DFT results

compound  symmetry  system  measured  method  remark  result
TiTaN  P4/mmm  -  -  DFT (r2SCAN)  -  a 2.934 Å; unit-cell parameter c 4.404 Å; crystallographic density D_x 10.63 g/cm^3; mean nearest-neighbour distance 2.117 Å
orthorhombic Mg2CdHgS2Se2  Pmm2  -  -  DFT-PBEsol  -  cell volume per atom 25.4 Å3/atom
trigonal Tl2S  P-3m1  on the lattice of Tl2Se  -  DFT-PBEsol  -  frequency of the lowest Γ-point optical mode (negative values denote imaginary frequencies) 47.95 cm⁻¹
tetragonal Cs2PbCl2At2  I4/mmm  -  -  HSE12s  -  calculated minimum direct band gap 2.971 eV
MnRuPtAl  F-43m  -  -  PET-OMat-S (machine-learned potential)  -  cell volume per atom 14.0 Å3/atom
chalcopyrite MgSiP2  I-42d  -  volume = 20.65 Å³/atom (diffraction)  DFT-PBEsol  -  cell volume per atom 20.7 Å3/atom
cubic PdCu4Sb  F-43m  -  -  DFT-PBEsol  without LO-TO splitting  highest phonon wavenumber at q = 0 (without LO–TO splitting) 335 cm⁻¹
β-CoAl  -  +2.4% shear strain between [110] and [001]  -  DFT (r2SCAN)  -  density of states N(E) averaged over approximately E_F ± 0.2 eV 0.398 states/eV per atom; ⟨v_F⟩ 3.125 10⁵ m/s; strain energy E_s 3.234 meV per atom; shear stress 3.886 GPa
tetragonal HfSnO4  I41/amd  -  -  DFT-PBEsol  -  ω_max(Γ) of the simulation cell 838.5 cm⁻¹
rhombohedral HfW2Si2C5  R3m  -  -  PET-OMat-S (machine-learned potential)  -  frequency of the lowest Γ-point optical mode (negative values denote imaginary frequencies) 38.82 cm⁻¹
tetragonal CaTiCu2Ge  I-4m2  -  -  HISS  -  frequency of the lowest Γ-point optical mode (negative values denote imaginary frequencies) 112.2 cm⁻¹
tetragonal AgGa2BiTe2  I-4m2  -  -  SevenNet-0 (machine-learned potential)  -  bulk modulus B 36 GPa
KNaO6At2  R3  -  -  PET-MAD-S 1.6 (machine-learned potential)  -  speed of sound (shear waves, polycrystal) 1.795 km s⁻¹; Debye temperature derived from elastic moduli 234.7 K
orthorhombic KNaCa2F2Br4  Amm2  -  -  hybrid DFT (HSE06)  -  calculated minimum direct band gap 5.772 eV
trigonal Pd2AuSn2  P3m1  -  -  DFT (r2SCAN)  -  phonon resistivity ρ_ph perpendicular to c at room temperature 24.15 uOhm cm; ρ_ph(300 K) along c 46.84 uOhm cm; EPC constant λ 0.953; conduction-electron mean free path at room temperature 6.799 nm
YZrPt  P4/nmm  -  -  hybrid DFT (HSE06)  -  stiffness matrix element C33 174.2 GPa; stiffness matrix element C44 27.34 GPa; VRH Poisson's ratio 0.341; longitudinal sound speed in the polycrystalline material 4.150 km s⁻¹; speed of sound (shear waves, polycrystal) 2.040 km s⁻¹; Debye temperature derived from elastic moduli 235.8 K
ZnReO3  R-3  -  -  r2SCAN+rVV10  -  electron band mass 1.25 mₑ
LiZnP  P63mc  -  LiZnP (F-43m): volume = 16.08 Å³/atom (diffraction)  PET-OMAD-S (machine-learned potential)  -  cell volume per atom 14.7 Å3/atom
rhombohedral Ga4Al3Sb4As3  R3m  -  -  MACE-MPA-0 (machine-learned potential)  -  polycrystalline shear modulus in the Voigt-Reuss-Hill approximation 26.33 GPa; E_Hill 68.16 GPa; stiffness matrix element C11 95.90 GPa; stiffness matrix element C12 36.22 GPa; stiffness matrix element C13 31.06 GPa; stiffness matrix element C33 108.9 GPa
trigonal SnSbAsO6  P312  -  -  MACE-MPA-0 (machine-learned potential)  -  frequency of the lowest Γ-point optical mode (negative values denote imaginary frequencies) 69.91 cm⁻¹
trigonal ZrVNb2N4  P3m1  on the lattice of ZrTaNb2N4  -  rVV10  -  density of states N(E) averaged over approximately E_F ± 0.2 eV 0.318 states/eV per atom
Mo3Se3S2Te  P1  -  -  r2SCAN+rVV10  without LO-TO splitting  highest phonon wavenumber at q = 0 (without LO–TO splitting) 455 cm⁻¹
monoclinic HfZr5C  Cm  -  -  AM05  -  density of states N(E) averaged over approximately E_F ± 0.4 eV 1.014 states/eV per atom
hexagonal CdTi  P-6m2  -  -  DFT (r2SCAN)  -  crystallographic density D_x 6.978 g/cm^3; mean nearest-neighbour distance 2.916 Å; a 3.021 Å; unit-cell parameter c 14.47 Å; ⟨d_NN⟩ (Cd site, 12-fold coordination) 3.047 Å